We ran r2SCAN on Os(Hf) in m-hafnium(IV) oxide (net spin moment: 1 μB for charge -1, 0 μB for charge -2) and found that its configuration-coordinate difference ΔQ between the q = -1 and q = -2 equilibrium geometries is 4.31 amu^½ Å and its max. atomic displacement, -1/-2 is 0.21 Å. When one Al atom on free-standing monolayer 1T-PtSe2 with one Pt vacancy is calculated with r²SCAN+rVV10 (remark: this method missed its lab check; a much deeper state that heals the lattice may be missing; a lower state that displaces an atom of the sheet isn't counted), the adsorption energy at the most stable site, relative to the isolated atom (positive = bound) is 4.62 eV, the most favorable site energy measured from bulk aluminum is -0.89 eV and the energy relative to an adatom on the pristine sheet at its deepest site is -2.69 eV. When the gas-phase ion-pair formation e⁻ + TeH(SiMe3) → TeH⁻ + SiMe3⁺ + e⁻ is calculated with PBE0-D3(BJ)//ωB97X-D3(BJ) (remark: not checked against measurements), the Eth (thermochemical, 0 K) is 7.14 eV. When Au3 K2 (Immm, orthorhombic) (a is the shortest and c the longest lattice vector) is calculated with r2SCAN, the unit-cell edge length a is 4.912 Å, the unit cell dimension b is 5.493 Å and the unit-cell edge length c is 10.004 Å. As measured, it has a = 4.875, b = 5.545, c = 10.004 Å (diffraction, on the paper's own axes). We ran PBE0-D3(BJ)/SMD//B3LYP-D4 on the aqueous cleavage of the B-O bond of B(OH)F-OSi(OH)3 (a cluster model of borosilicate glass) by F⁻ (3 further explicit waters, etchant at 1 mol/L, associative path) (remark: this method missed its lab check) and found that its complexation free energy at 25 °C (reactant complex minus separated reactants) is -11.9 kJ/mol, its Gibbs free energy of the first transition state (B-F bond formation) relative to the separated reactants at 25 °C is 12.5 kJ/mol, its ΔG(separated reactants → intermediate adduct) at 25 °C is -31.4 kJ/mol and its G(product complex) − G(separated reactants) at 25 °C is -25.4 kJ/mol. When the gas-phase dissociative electron attachment e⁻ + RhCp(CO)(SMe2) → RhCp(SMe2)⁻ + CO is calculated with PBE0-D3(BJ)//ωB97X-D3(BJ) (remark: not checked against measurements), the Eth (thermochemical, 0 K) is 1.83 eV. When *CF2O → *CF2 + *O over Ir(211) is calculated with harmonic transition-state theory on RPBE//rev-vdW-DF2, the log10 of the forward rate coefficient in s⁻¹ at 200 °C is 2.4, the log10 of the forward rate coefficient in s⁻¹ at 300 °C is 4.2, the log10 of the forward rate coefficient in s⁻¹ at 400 °C is 5.4, the log10(k_rev/s⁻¹) at 300 °C, per site at unit coverages is -0.8 and the log₁₀ of the surface reaction probability per collision from the gas phase at 300 °C is -9.2. When the gas-phase EI fragmentation pathway GeHBr + e⁻ → GeBr + H⁺ + 2e⁻ is calculated with ωB97M-V//ωB97X-D3(BJ) (remark: not checked against measurements), the Eth (thermochemical, 0 K) is 16.20 eV. When a +2 charged peroxide defect (self-trapped holes) in amorphous indium gallium zinc oxide (In:Ga:Zn = 5:1:3) (on atoms at most a few Å from an O site at the VB maximum, starting bond distances to Zn/In/In = 2.00/2.09/2.14 Å) is calculated with r2SCAN (remark: a learned potential made the glass; not checked against measurements, and a related check on crystals missed; a single hole may be bound too weakly; one site in one model; the holes would rather be in the valence band), the effective two-electron correlation energy (U_eff) is -0.25 eV. We ran LC-ωPBE-D3(BJ)/SMD//B3LYP-D4 on hydrolysis of the Si–O bond in Si(OH)3-OHf(OH)3 (hafnium silicate cluster model) by water in aqueous solution (alt. to lowest path found, associative mechanism, pure H₂O, 3 additional explicit H₂O) (remark: this method missed its lab check; the metal has fewer neighbors than in many solids, so may react far more easily than its film; the metal may hold too few waters; forms with a further bridge, which can be much lower, were left out) and found that its maximum Gibbs energy rise from the reactants or any minimum to a later transition state at 25 °C is 88.4 kJ/mol. We ran transition-state theory on r²SCAN+rVV10 on (tert-butylimido)tris(dimethylamido)tantalum adsorbed on a full inhibitor layer of aniline (bound by aniline → C6H6N* + ½ H2; 1.9 per nm²), less one molecule per cell, on clean Ru(0001) (A = 1.57 nm² per cell) (remark: not checked against measurements; with estimated vibrations) and found that its activation energy of non-dissociative desorption at 250 °C (Arrhenius) is 3.16 eV, its log10 A (s⁻¹), molecular desorption, 250 °C is 23.6, its log10[k_des,mol (s⁻¹)] at 150 °C is -14.0, its log10[k_des,mol (s⁻¹)] at 250 °C is -6.8 and its log10[k_des,mol (s⁻¹)] at 350 °C is -1.9. When the reaction C4H9S* + NH3 → BuSH + NH2* at a full inhibitor layer of butanethiol (bound by BuSH → C4H9S* + ½ H2; 6.1 per nm²) on clean Cu(111) (1.48 nm² supercell, gas pressure 10 Pa) is calculated with transition-state theory on rev-vdW-DF2//r²SCAN+rVV10 (remark: r2SCAN+rVV10 missed its lab check on layers' densities and losses; a higher saddle may lie on the way; other bonds change too), the log10 of the net rate per site in s⁻¹ at 150 °C, ignoring competing reactions is -19.0, the log10 of the net rate per site in s⁻¹ at 250 °C, ignoring competing reactions is -14.3, the log10 of the net rate per site in s⁻¹ at 350 °C, ignoring competing reactions is -11.6 and the log10 of the net rate per site in s⁻¹ at 450 °C, ignoring competing reactions is -9.8. When the gas-phase dissociative electron attachment e⁻ + CH3CO → CH2=C=O + H⁻ (parent molecule: acetyl radical) is calculated with PBE0-D3(BJ)//ωB97X-D3(BJ) (remark: not checked against measurements), the Eth (thermochemical, 0 K) is 1.20 eV. When B2 ScCu is calculated with LAK (remark: not checked against measurements), the ρ₀ × λ, isotropic constant electron mean free path is 8.87 ×10⁻¹⁶ Ω m². We ran LAK ΔSCF on r²SCAN geometries on a Ga atom (with a share of the trapped electrons; neighbours O at 1.86, 1.88 and 1.89 Å; nearest metal In at 2.74 Å; 1.31 Å from the defect) at an O vacancy holding one H (charge -1; as H on metal; the missing O was bonded to 3 In and 1 Ga; nearest metals Ga at 1.3 Å, In at 1.7 Å, In at 2.6 Å, In at 2.6 Å and In at 3.7 Å) in a-In-Ga-O (cation ratio In:Ga = 3:1) (remark: not checked against measurements; a learned potential made the glass; metals trap two of the electrons, and in HSE06 such forms are almost never as stable as charge +1; without the cell's charged background, about 0.2 eV higher per unit of positive charge) and found that its ΔEB(Ga 2p) with respect to the pristine-film Ga average is -0.14 eV. When HfCl4 on hydroxylated bixbyite Y2O3(111) with 3.1 bridging OH per nm² (0.52 intact molecules per nm²) is calculated with RPA+rSE@PBEsol//r²SCAN+rVV10 (remark: not checked against measurements; at best metastable, as a reacted form is lower in r2SCAN+rVV10; a bond of the surface opens), the energy of adsorption, negative when adsorption is favorable is -3.59 eV. We ran ωB97M-V//ωB97X-D3(BJ) on the gas-phase dissociation ZrF(NMe2)2⁺ → ZrF(NMe2) + NMe2⁺ (remark: not checked against measurements; a ground state's spin is unsure; the ion is taken intact, though it has a lower isomer) and found that its dissociation energy D_0 is 7.06 eV. We ran RPBE//rev-vdW-DF2 on the reaction Ni(dmap)2* + H* → Ni(dmap)* + Hdmap* on Si-terminated NiSi2(111) (Hdmap: 1-dimethylamino-2-propanol, dmap: 1-dimethylamino-2-propoxide) (remark: this method puts whole depositions too far uphill) and found that its energy change of the surface reaction, each species adsorbed on its own is -2.22 eV. When one fluorine atom incorporated on the titanium sublattice of TiSi at 3.1 Å below the Si/Ti-terminated (210) face (axes b < c < a, F relaxes off the site) is calculated with BEEF-vdW on rescaled rev-vdW-DF2 geometries (remark: the same calculation in rev-vdW-DF2 missed its lab check on pure metals), the substitution energy ΔE_sub (F source: HF gas minus 0.5 H2, Ti sink: solid Ti) is 3.51 eV and the ΔE_seg (this site minus the equivalent site at 5.1 Å depth) is -0.61 eV. We ran PBEsol on the band of the N-H stretch of weakly hydrogen-bonded NH bonded to two Si (one mode per cell) at the reacting site before the step N-HfCl3* + NH3 → N-HfCl2(NH2)* + HCl (earlier: HfCl4 binds at N-H and loses Cl as HCl) on β-Si3N4(0001) with 6.0 NH2 and 6.0 NH per nm² (1.5 nm² cell) (remark: not checked against measurements) and found that its infrared intensity per cell for polarization perpendicular to the surface is 13 km/mol. We ran r2SCAN on a free-standing 0.43 nm thick (110) film of scandium trialuminide (Pm-3m, cubic) (conduction along [1-10] at 300 K, 3 layers of atoms, each face ending in aluminum) (remark: not checked against measurements; magnetic here, unlike the bulk, perhaps spuriously; functionals differ widely on its moments) and found that its ballistic conductance per unit width at E − EF = -0.2 eV is 3.50 G₀/nm, its ballistic conductance per unit width at E − EF = -0.1 eV is 3.26 G₀/nm, its ballistic conductance per unit width at E − EF = +0.1 eV is 2.91 G₀/nm and its ballistic conductance per unit width at E − EF = +0.2 eV is 2.75 G₀/nm. We ran RPBE on r²SCAN geometries on Cu(Al) in Al1 C1 Ta2 (P6_3/mmc, hexagonal) (remark: not checked against measurements) and found that its Cu impurity formation energy, referenced to bulk Cu and bulk Al is 0.80 eV. We ran r2SCAN on Al substituting for Co at the Σ9 (221)[1-10] symmetric tilt grain boundary in fluorite CoSi2 (one solute atom per 1.27 nm²) (remark: not checked against measurements) and found that its solute binding energy at the most stable site relative to a substitutional site in bulk CoSi2, negative if bound is -0.81 eV. When (Y, Mo) co-doped anatase TiO2 (2 Y_Ti + 1 Mo_Ti in 8 f.u.) (energetically most favorable arrangement found, stress-free cell (P1), referred to ideal anatase axes with a ≤ b, mechanically clamped single-domain response at 0 K) is calculated with r²SCAN+rVV10 with PBEsol's Born charges and ε∞ (remark: this method missed its lab check; the anatase cell is partly reconstructed; the cell is polar, so this may be a frozen ferroelectric's response), the average static dielectric constant is 32.3, the static k-value in the a direction is 30.4, the static dielectric tensor component εbb is 49.2 and the c-axis static dielectric constant is 17.3. We ran r²SCAN+rVV10 on the reaction Ru(dmbd)(CO)3 → Ru(dmbd)(CO)2* + CO (Ru(dmbd)(CO)3 = tricarbonyl(2,3-dimethylbutadiene)ruthenium) on amorphous WO3 with 4.1 OH/nm² (model of the native oxide on W) (A = 1.46 nm² per cell) (remark: one patch of a glass that a learned potential made) and found that its newly formed Ru-O bond length in the product is 2.22 Å. We ran B3LYP-D4/C-PCM on the intermediate species in Ga–N bond rupture via H2SO4 attack on Ga(OH)2(H2O)-NHGa(OH)2(H2O) (a molecular model of GaN) in aqueous medium (3 further explicit waters, etchant at 1 mol/L, its parts already together, a path on which the metal first binds the new group; at this point: with the bond whole and a new group other than water on the metal) and found that its Ga–N distance to the leaving group is 1.972 Å. We ran LC-ωPBE-D3(BJ)/SMD//B3LYP-D4 on the aqueous SiF3-OPO(OH)2 + HF reaction (Si–O cleavage, cluster model of phosphosilicate glass) (with 3 extra explicit water molecules and 1 M etchant, via an associative route other than the lowest route identified) (remark: this method missed its lab check; rough, as a constrained structure stands in for a saddle; a structure keeps a stray imaginary mode) and found that its maximum Gibbs energy rise from the reactants or any minimum to a later transition state at 25 °C is 38.7 kJ/mol. When Al(CH3CH(CH2)CH3)I2 adsorbed on Al-terminated Al3Ta(110) is calculated with detailed balance with unit sticking on r²SCAN+rVV10//rev-vdW-DF2 (remark: the same calculation in rev-vdW-DF2 missed its lab check on binding energies), the log10 of the thermal desorption rate constant k_des in s⁻¹ at 200 °C is -6.6, the log10 of the thermal desorption rate constant k_des in s⁻¹ at 300 °C is -2.3 and the log10 of the thermal desorption rate constant k_des in s⁻¹ at 400 °C is 0.7. When an As DB with one Al, one Ga and one In back bond near the Al2O3/As-terminated In0.5Ga0.5As(001) interface (1.0 Å into the In0.5Ga0.5As from interface 2, the lower As-terminated (001) face of In0.5Ga0.5As against Al2O3, total charge 0, reaction: As-H → bare As + H in a nearby bond) is calculated with r²SCAN + harmonic transition-state theory (remark: one path at one site in one model; the bonds that change differ from those named; the products have a lower arrangement; only H's modes are counted; no tunnelling; not checked against measurements), the reverse H/D kinetic isotope effect at 125 °C is 2.7 and the reverse H/D kinetic isotope effect at 400 °C is 1.9. We ran RPBE//r²SCAN+rVV10 on the reaction O-SiMe2(NMe2)* + H → O-SiMe(NMe2)(CH2)* + H2 (hydrogen abstraction by a radical; following O-H* + SiMe2(NMe2)2 → O-SiMe2(NMe2)* + HNMe2; the grafted Si is bonded to one O of the surface) on α-cristobalite SiO2(101) with 4.9 single silanols per nm² (1.63 nm² cell) (remark: not checked against measurements) and found that its surface reaction barrier from the adsorbed reactant, E_act is 0.22 eV, its saddle-point energy relative to the separated reactants is 0.30 eV, its Ea,rev (from adsorbed products) is 0.38 eV and its overall reaction barrier, maximum energy rise from any state to a subsequent state, including product desorption is 0.30 eV. We ran HISS on an O vacancy near the interface of amorphous HfO2 on amorphous InGaZn4O7 (5.5 Å into the amorphous HfO2 from interface 2, at a site bonded to 4 Hf) (remark: one site in one model; one charge is only metastable; a nearby site is lower; a lower state of another sort isn't counted; not converged with the cell's size; a lower structure may be missing; the same calculation in HSE06 missed its lab check) and found that its thermodynamic transition level ε(+2/0) relative to the valence band maximum of amorphous InGaZn4O7 is 4.54 eV. When L10 CuAu (P4/mmm) (r2SCAN structure) is calculated with LAK + Boltzmann transport with a constant mean free path (remark: the same calculation in r2SCAN missed its lab check; the lattice has imaginary phonons at 295 K in one or more functionals), the ordinary RH at 295 K (H ∥ a, low-field limit, negative if electron-like) is -0.629 ×10⁻¹⁰ m³/C, the low-field ordinary Hall coefficient RH at 295 K for B ∥ c is -0.515 ×10⁻¹⁰ m³/C and the direction-averaged initial slope dρ_H/dB of the ordinary Hall resistivity at 295 K (negative if electron-like) is -0.591 ×10⁻¹⁰ m³/C.